Simulation summary

| Crystal | Symmetry | System | Functional | Remark | Result | measured |
|---|---|---|---|---|---|---|
| CoAl5 | R-3c, rhombohedral | - | EAM (force field) | - | volume per atom 15.7 Å³/atom | - |
| GaAlN2 | P3m1, trigonal | -2.25% uniaxial strain along [0001] | PET-OMat-S (machine-learned potential) | - | lowest zone-center optical phonon frequency (negative if imaginary) 184.3 1/cm | - |
| Ga2Al2SnO8 | C2/m, monoclinic | - | PBEsol | - | harmonic average of the effective mass of holes over crystal directions 3.008 m_e | - |
| La2CdSiO6 | P4/mmm, tetragonal | - | WC | doubtful: it includes the strain energy of another functional's geometry | formation energy from the elements -2.57 eV/atom | - |
| KLiNb2O6 | R32 | - | TPSS | doubtful: it includes the strain energy of another functional's geometry | formation energy from the elements -2.35 eV/atom | - |
| Al | Fm-3m | +2% biaxial strain in the (001) plane | PBEsol | - | density ρ 2.695 g/cm^3; mean nearest-neighbour distance 2.850 angstrom; shortest Al–neighbor distance in the first coordination shell 2.850 angstrom; distance from aluminum to the furthest atom in its first coordination sphere 2.896 angstrom; perpendicular strain ε⊥ along the (001) normal -1.228 % | unstrained Al (Fm-3m): density 2707 kg/m³ (293 K) |
| La3Ni20P6 | Fm-3m, cubic | - | PBE | - | length of lattice vector a 11.45 angstrom | - |
| C | - | 2D sheet, +1.5% biaxial strain in its plane | rSCAN | doubtful | workfunction 4.46 eV | - |
| MnFe5Sn2Ge2 | Cm | +2% uniaxial strain along [100] | MACE-MPA-0 (machine-learned potential) | - | strain energy Es 2.291 meV atom⁻¹; axial stress under uniaxial loading (tensile positive) 2.384 GPa | - |
| LiCuBr2 | P4/mmm, tetragonal | on the lattice of LiCuCl2 | PBE | - | mean nearest-neighbour distance 2.570 angstrom; average of the 6 shortest interatomic distances from the Br site 2.572 angstrom | - |
| W5Mo2C7 | Cm, monoclinic | - | vdW-DF-cx | doubtful: it includes the strain energy of another functional's geometry | formation energy from the elements -0.25 eV/atom | - |
| TaNbSe2S2I4 | - | 2D sheet | PBEsol | - | valence band maximum below the vacuum level 5.07 eV | - |
| TaSnS2Te2 | Imm2, orthorhombic | - | SevenNet-l3i5 (machine-learned potential) | doubtful: it relaxed to a cell whose proportions differ from the given one's by over 8%; without LO-TO splitting | highest optical phonon frequency at Γ 311 1/cm | - |
| SnSrHf2O6 | Amm2, orthorhombic | - | PBE | - | lowest zone-center optical phonon frequency (negative if imaginary) -91.32 1/cm | - |
| Mg2SnCdO4 | P4/mmm, tetragonal | - | PBE | - | electronic density of states near the Fermi level (within about 0.2 eV) 0.101 states/eV per atom | - |
| In4SbBi3 | Pmma | +6.75% shear strain between [100] and [001] | PBE | - | τ 0.839 GPa | - |
| KNaPdH4 | I-4m2 | - | LDA | - | calculated bandgap energy 2.14 eV | - |
| Y2C2N4O | C2/c, monoclinic | - | mBJ | - | electron effective mass 1.79 m_e | - |
| Au3PTe4 | I-42m, tetragonal | on the lattice of Cu3PTe4 | HSEsol | - | calculated bandgap energy 0.00 eV | - |
| Ba3Ti2SnO9 | Amm2 | - | PBE | - | density ρ 6.218 g/cm^3; mean nearest-neighbour distance 2.152 angstrom; length of lattice vector a 4.088 angstrom; lattice parameter b 17.36 angstrom; c 5.798 angstrom; average distance from the Ba site to its first coordination shell 2.867 angstrom | - |
| BaH2 | Fm-3m | - | r2SCAN | - | density ρ 3.598 g/cm^3; mean nearest-neighbour distance 2.754 angstrom; length of lattice vector a 6.360 angstrom; average of the 8 shortest interatomic distances from the Ba site 2.754 angstrom | BaH2 (C29, Pnma): density 4.21 g/cm³ |
| InBAsSb | Pmm2, orthorhombic | - | PBE | - | volume per atom 23.8 Å³/atom | - |
| PbZnSe2 | P-6m2, hexagonal | on the lattice of PbZnS2 | rev-vdW-DF2 | - | mean nearest-neighbour distance 2.526 angstrom; average distance from the Se site to its first coordination shell 2.575 angstrom | - |
| In2Ga3N5 | R3m, rhombohedral | - | SevenNet-l3i5 (machine-learned potential) | - | lowest zone-center optical phonon frequency (negative if imaginary) 60.15 1/cm | - |
| YAuIn | P-62m, hexagonal | - | WC | doubtful | electronic density of states near the Fermi level (within about 0.2 eV) 0.369 states/eV per atom | - |
| alpha-Sn | - | - | GFN1-xTB (tight binding) | - | G_VRH 17.07 GPa; Hill Young's modulus EH 46.69 GPa; elastic stiffness coefficient c11 74.48 GPa; elastic stiffness coefficient c12 50.83 GPa; elastic stiffness coefficient c44 21.84 GPa; Poisson's ratio (Voigt–Reuss–Hill average) 0.367 | C11 69 GPa (semiconducting form), C12 29 GPa (diamond), C44 36.2 GPa (gray tin, 300 K); Sn (I41/amd): Poisson's ratio 0.34 (polycrystal, rolled); Sn (tetragonal, I41/amd): shear modulus 20.4 GPa (polycrystal); Sn (β (tetragonal), I41/amd): Young's modulus 44 GPa |
| Ti2TaVSi4 | Pmm2, orthorhombic | - | PBE | - | distance from titanium to the furthest atom in its first coordination sphere 2.924 angstrom | - |
| CuGaO2 | R3m, rhombohedral | - | PW91 | - | volume per atom 12.6 Å³/atom | CuGaO2 (R-3m): volume 11.32 Å³/atom (diffraction) |
| AgBiPCl | Pmn21 | -1.5% uniaxial strain along [100] | PBE+D3(BJ) | - | distance from bismuth to the furthest atom in its first coordination sphere 3.197 angstrom; average lateral strain 0.529 % | - |
| InGaS2 | P-3m1 | - | PBE | - | electron effective mass 0.17 m_e | - |
| Pb2ZrTiO6 | P4/mcc | - | PBEsol | - | calculated bandgap energy 2.04 eV | - |
| V2Al5 | P4/mbm, tetragonal | - | PBEsol | - | calculated bandgap energy 0.00 eV | - |